DFT results

Compound; Space group; System; Method; Result; measured
TlCu2Br3; Cmcm, orthorhombic; -; r²SCAN; "ρ_calc 5.80 g/cc; E_coh 2.87 eV atom⁻¹"; -
ilmenite-type manganese metastannate; R-3, rhombohedral; -; r2SCAN+U; E_f -1.98 eV atom⁻¹; -
magnesium hydride; Pa-3, cubic; -; r²SCAN; "ρ_calc 1.59 g/cc; energy relative to competing phases 37 meV/atom; E_coh 2.36 eV atom⁻¹"; MgH2 (P42/mnm): density 1.45 g/cm³, cohesive energy 2.274 eV per atom (298.15 K, atomisation enthalpy at 298 K)
La3Tl; Pm-3m; -; r²SCAN; computed band-gap energy 0.00 eV; band gap 0 eV (L1_2, AuCu3 type, a metal, no gap)
Li2Ba4Cd3As6; Cmcm, orthorhombic; -; r2SCAN+rVV10; E_f -1.03 eV atom⁻¹; -
Na20Sr6P3; P-3, trigonal; -; r²SCAN; "ρ_calc 1.54 g/cc; energy relative to competing phases 76 meV/atom; E_coh 1.72 eV atom⁻¹; Fermi-level density of states 0.56 per eV per atom"; -
stannite Cu2HgGeS4; I-42m; -; r2SCAN with spin-orbit coupling; "split-off energy Δ0 at the VBM in r²SCAN 0.066 eV; r²SCAN spin-splitting energy ΔE at the VBM 3 meV; Rashba parameter at the VBM (r2SCAN) 0.16 eV Å; uniaxial share of the spin texture around the valence band maximum, calculated with r2SCAN 50 %; overall weight of one spin axis in the VB-edge spin texture with the r2SCAN meta-GGA 50 %"; -
Nb4C2PBr2; R3m; -; r2SCAN+rVV10; "ρ_calc 6.68 g/cc; energy relative to competing phases 36 meV/atom; E_coh 6.35 eV atom⁻¹; Fermi-level density of states 0.31 per eV per atom"; -
Pd3HgPbS2; R-3m, rhombohedral; -; r²SCAN; "ρ_calc 9.28 g/cc; energy relative to competing phases 14 meV/atom; E_coh 3.48 eV atom⁻¹; Fermi-level density of states 0.27 per eV per atom"; -
KP8; P1, triclinic; -; HSE06 with spin-orbit coupling; computed band-gap energy 2.22 eV; -
Li9Pb7; P4/mmm, tetragonal; -; r²SCAN; "ρ_calc 7.31 g/cc; energy relative to competing phases 18 meV/atom; E_coh 2.44 eV atom⁻¹; Fermi-level density of states 0.29 per eV per atom"; -
chalcopyrite silver aluminium selenide; -; -; DD-RSH-CAM with spin-orbit coupling; computed DD-RSH-CAM minimum direct gap minus fundamental gap 0.00 eV; -
LiBePdBr5; C2/m; -; r2SCAN+rVV10; static dielectric constant κ 6.5; -
Pb3Ta4O13; R3m, rhombohedral; -; HSE06; "high-frequency dielectric constant 4.85; minimum optical phonon frequency at q = 0 30 cm^-1; maximum zone-center phonon frequency with LO-TO splitting 905 cm^-1"; -
CsYMo2O8; P2/c, monoclinic; -; HSE06; computed band-gap energy 5.17 eV; -
YNbCo2Ge2Si2; Immm, orthorhombic; -; PBEsol; atomic volume 15.1 Å³ per atom; -
Cs2AgF3; Immm, orthorhombic; -; r2SCAN+rVV10; "ρ_calc 5.28 g/cc; energy relative to competing phases 31 meV/atom; E_coh 3.56 eV atom⁻¹"; -
LiTe3; R-3m, rhombohedral; -; optB86b-vdW; atomic volume 27.7 Å³ per atom; LiTe3 (P-3c1): volume 29.25 Å³/atom (diffraction)
Li2CoRhO4; R-3m; -; r2SCAN+rVV10; atomic volume 8.6 Å³ per atom; -
CuZn2ScS4; R3m, rhombohedral; -; r²SCAN; "E_nonpolar − E_polar -37.7 meV/atom; polarisation switching energy barrier Eb 52.1 meV/atom"; -
BaPdAl; P4/nmm, tetragonal; wavelength: 633, thickness: 10; PBEsol, from the optical spectrum; ωp,intra 4.26 eV; -
HfZrSe2S4; Pm, monoclinic; -; evGW0; computed band-gap energy 1.45 eV; -
Fr2Ba2AsP; P4mm, tetragonal; -; HSE06; computed smallest direct gap 1.31 eV; -
KI2Cl; P2/m, monoclinic; gap: HSE06, wavelength: 589, thickness: 500; r2SCAN+rVV10 with independent particles and HSE06's gap, where absorption reaches 1 per μm; photon energy at which the absorption coefficient reaches 1 μm⁻¹ 2.68 eV; -
LuPd2Au; I-4m2, tetragonal; -; r²SCAN; magnetic moment per atom 0.00 μB/atom; -
hafnium trisulfide; P2_1/m, monoclinic; temperature: 600, doping: 21; a constant relaxation time in r2SCAN with spin-orbit coupling; "CRTA Seebeck coefficient α at an n-type doping level of 10²¹ cm⁻³ and 600 K -88 μV K⁻¹; Seebeck coefficient at 600 K and a hole concentration of 10²¹ cm⁻³ in the constant relaxation time approximation 138 μV K⁻¹"; -
RuPd3Al4; Im-3m; -; r²SCAN; E_f -0.87 eV atom⁻¹; -
RaZrO3; Pm-3m; -; PBEsol; "thermal pressure coefficient at 300 K (PBEsol) 3.36 MPa/K; magnitude of (∂P/∂T)_V at 300 K from PBEsol 3.36 MPa/K"; -
NaCaTi2VSiO10; C2; -; GW (G0W0 from r2SCAN); computed band-gap energy 4.93 eV; -
Tl6In6Se11S; C2/m; -; r2SCAN+rVV10; magnetic moment per atom 0.00 μB/atom; -
CaThIr2P2; P-3m1, trigonal; -; r²SCAN; "ρ_calc 10.00 g/cc; E_coh 6.04 eV atom⁻¹; Fermi-level density of states 0.673 per eV per atom"; -
cadmium titanate; R3c, rhombohedral; -; r²SCAN; E_f -2.52 eV atom⁻¹; CdTiO3 (phase not stated): formation enthalpy -1231.8 kJ/mol (298 K)